First-principles data

[GGA-PBEsol] SnGeSi2O8 (Immm), Sb substituting for Sn, 1 in 4: lattice parameter a = 5.772 Å, lattice parameter b = 6.181 Å, cell parameter along the c axis = 6.330 Å, ⟨d⟩ from the doped site to its 6 NNs = 2.012 Å, change in average atomic volume = 1.123 %
[rev-vdW-DF2] HfTa2C3 (I4/mmm): electronic density of states near the Fermi level (within about 0.2 eV) = 0.287 states/eV per atom
[GGA-PBE] Sr (Fm-3m), (001) surface, 18.0 Å film: work function φ = 2.46 eV [measured: Sr (Fm-3m): work function = 2.59 eV (experimental value quoted from Michaelson's 1977 compilation)]
[GGA-PBEsol] Cs3Sr2PbCl9 (P-3m1): volume = 35.5 Å³/atom
[PBE+D3(BJ)] MoReS2Se2 (P21/m), isolated sheet, number of layers: 1: electronic density of states near the Fermi level (within about 0.2 eV) = 0.476 states/eV per atom
[r2SCAN+D3(BJ)] HfSSe (C2/m) (remark: doubtful): electron effective mass = 0.50 m₀
[GGA-PBE] beta-MoNi4(110) surface, 4.1 Å thick: average nearest-neighbor distance = 2.465 Å, vertical distance between the film's topmost and bottommost nuclei = 3.087 Å, shortest interatomic distance d_min = 2.462 Å
[GGA-PBEsol] Sc2In4O9 (Cm): calculated density = 6.491 g/cm³, average nearest-neighbor distance = 2.121 Å, lattice parameter a = 13.56 Å, lattice parameter b = 3.259 Å, cell parameter along the c axis = 8.184 Å, β (conventional cell) = 101.4 deg
[GGA-PBE] In3Ga2(100) surface (I4/mmm), 3.4 Å thick: work function φ = 4.02 eV
[PW91] AgCu2Sn (Pmmn), (100) surface, 6.6 Å film (remark: doubtful): electronic density of states near the Fermi level (within about 0.2 eV) = 0.362 states/eV per atom
[DFT-LDA] ScZnAlO4(11-20) surface (R3m), 6.5 Å thick: E_surf = 0.58 J/m²
[GGA-PBEsol] Ca2ZnGe3H2 (Pm), Li_Ca defect (site 1 of 2), substituted fraction x = 1/8: electronic density of states near the Fermi level (within about 0.4 eV) = 0.112 states/eV per atom
[r²SCAN] AuIn2, (111)-oriented film, t ≈ 11 Å, outermost In atoms replaced with Si: electronic density of states near the Fermi level (within about 0.2 eV) = 0.294 states/eV per atom
[PBE+D3(BJ)] Sr2SeS(110) surface (P4/mmm), 9.3 Å thick (remark: doubtful: it includes the strain energy of another functional's geometry): E_surf = 0.54 J/m²
[PBEsol+D3] SbSI (Pnma), Cl_S defect, substituted fraction x = 1/8 (remark: doubtful: the moment doesn't fit the electron count, so bands are partly filled on this k-mesh): calculated widest DOS gap near the Fermi level EF = 1.185 eV, calculated energy gap between occupied and unoccupied states = 0.000 eV [measured: undoped SbSI (Pnma): band gap = 1.9 eV (powder, room-temperature diffuse reflectance)]
[GGA-PBEsol] Pd (Fm-3m), (111) surface, 17.9 Å film: work function φ = 5.39 eV [measured: work function = 5.55 eV ((111) face)]